Computed values

r²SCAN gives Y166 (YMn6Sn6) in P6/mmm a calculated electronic band gap of 0.00 eV. r²SCAN predicts that La4HfN5 in I4 has a calculated electronic band gap of 0.00 eV. HSE06 predicts that scandium oxysulfide (Sc2O2S) in P6_3/mmc has a calculated electronic band gap of 3.19 eV. HSE06 gives CaDy2Te4 in P2/m (remark: 4f levels left out) a calculated electronic band gap of 1.15 eV. HSE06 gives CdIn2GeN4 in Pmn21 a calculated electronic band gap of 1.39 eV. HSE06 predicts that TlSr8Cu15O16 in C2/m has a calculated electronic band gap of 2.49 eV. r²SCAN+rVV10 gives Na6ZnS4 in P6_3mc a calculated electronic band gap of 2.69 eV. In experiments on it, the band gap is 3.47 eV (diffuse reflectance). HSE06 gives Ra2Nb2O7 in Cmcm a calculated electronic band gap of 3.97 eV. HSE06 gives Cs2PbO3 in Cmcm a calculated electronic band gap of 2.88 eV. HSE06 predicts that In15RhSe16S8 in P1 has a calculated electronic band gap of 1.77 eV. DD-r²SCANH with spin-orbit coupling gives GeC6As2H18Cl4 in P21/c a calculated electronic band gap of 5.41 eV. HSE06 with spin-orbit coupling predicts that silver gallium sulfide (AgGaS2) in P3m1 has a calculated electronic band gap of 1.78 eV. Measurements on AgGaS2 (chalcopyrite, I-42d) find a band gap of 2.68 eV.